Calculated properties

orthorhombic zinc silicon nitride (space group Pna2<sub>1</sub>) | r2SCAN+rVV10 | E<sub>form</sub> -1.02 eV per atom
Ga4SnS7 (space group Pc) | rVV10 | E<sub>form</sub> -0.68 eV per atom
chalcopyrite zinc tin phosphide (space group I-42d) | HSEsol | E<sub>form</sub> -0.25 eV per atom [lab value: formation enthalpy = -86.6 kJ/mol]
LaRh intermetallic (space group Cmcm) | BEEF-vdW, with its ensemble's spread | E<sub>form</sub> -0.76 eV per atom [lab value: formation enthalpy = -113 kJ/mol (298 K, high temperature calorimetry)]
Na3As-type sodium antimonide | r2SCAN0 | E<sub>form</sub> -0.62 eV per atom [lab value: formation enthalpy = -212.5 kJ/mol (solution calorimetry in 1 M HCl)]
demicheleite-(Cl) (bismuth sulfochloride) | r2SCAN, corrected for spin-orbit coupling | E<sub>form</sub> -0.67 eV per atom [lab value: formation enthalpy = -208 kJ/mol (give or take 0.023, at 298 K, from decomposition pressures)]
manganese tantalum oxide Mn<sub>3</sub>Ta<sub>2</sub>O<sub>8</sub> (space group I4<sub>1</sub>/a) | HSE06, corrected for spin-orbit coupling | E<sub>form</sub> -2.51 eV per atom
Ba2V4Te3O18 (space group C2/c) | GGA-PBEsol | E<sub>form</sub> -2.15 eV per atom
Ag8SnSe6 (space group Pmn21) | GGA-PBE (remark: it relaxed far from the starting structure) | E<sub>form</sub> -0.15 eV per atom [lab value: formation enthalpy = -320 kJ/mol (from the EMF of concentration cells)]
alpha-cobalt(II) iodide | GGA-PBE | E<sub>form</sub> -0.01 eV per atom [lab value: formation enthalpy = -21 kcal/mol, or -0.304 eV/atom (CdI2 type, 298 K)]
Mg3Cd (space group P63/mmc) | GGA-PBE | E<sub>form</sub> -0.07 eV per atom [lab value: formation enthalpy = -22.6 kJ/mol for Mg3Cd (DO19)]
trigonal lithium niobate | vdW-DF2 | E<sub>form</sub> -2.93 eV per atom [lab value: formation enthalpy = -1338 kJ/mol]
rock salt lanthanum monosulfide (space group Fm-3m) | GGA-PBEsol | E<sub>form</sub> -2.24 eV per atom [lab value: formation enthalpy = -456 kJ/mol (298 K)]
rock salt calcium selenide | MACE-MPA-0 (a learned potential that was trained on PBE), at its own relaxed structure and not DFT's | E<sub>form</sub> -2.04 eV per atom [lab value: formation enthalpy = -368.2 kJ/mol (B1, 298.15 K)]
Zr<sub>5</sub>Pb<sub>3</sub> intermetallic (space group P6<sub>3</sub>/mcm) | r2SCAN-L | E<sub>form</sub> -0.27 eV per atom [lab value: formation enthalpy = -404.8 kJ/mol, or -0.5244 eV/atom (high-temperature direct synthesis calorimetry)]
spinel magnesium chromite | revPBE+D3 | E<sub>form</sub> -2.16 eV per atom [lab value: formation enthalpy = -426.3 kcal/mol (298 K)]
Pb2O3 (space group P21/c) | optB88-vdW | E<sub>form</sub> -1.13 eV per atom [lab value: formation enthalpy = -491.7 kJ/mol (298 K)]
Cr2GaC (space group P63/mmc) | r2SCANh | E<sub>form</sub> -0.04 eV per atom
pyrite-type rhodium diselenide | rVV10 | E<sub>form</sub> -0.36 eV per atom
NiSO<sub>4</sub> (nickel sulfate) (space group Cmcm) | rVV10 | E<sub>form</sub> -1.21 eV per atom [lab value: formation enthalpy = -213 kcal/mol (298 K, dissociation pressure)]
beta-sodium disulfide | PET-OMat (a learned potential that was trained on PBE), at its own relaxed structure and not DFT's | E<sub>form</sub> -0.84 eV per atom [lab value: formation enthalpy = -398 kJ/mol (powder, 298.15 K, experimental value quoted from the National Bureau of Standards tables)]
hexagonal MnPtGa | BEEF-vdW, with its ensemble's spread | E<sub>form</sub> -0.48 eV per atom
rock salt lithium bromide (space group Fm-3m) | revPBE | E<sub>form</sub> -1.50 eV per atom [lab value: formation enthalpy = -350 kJ/mol (cubic)]
Rb<sub>2</sub>TeI<sub>6</sub> (rubidium hexaiodotellurate) (space group Fm-3m) | GGA-PBE | E<sub>form</sub> -0.78 eV per atom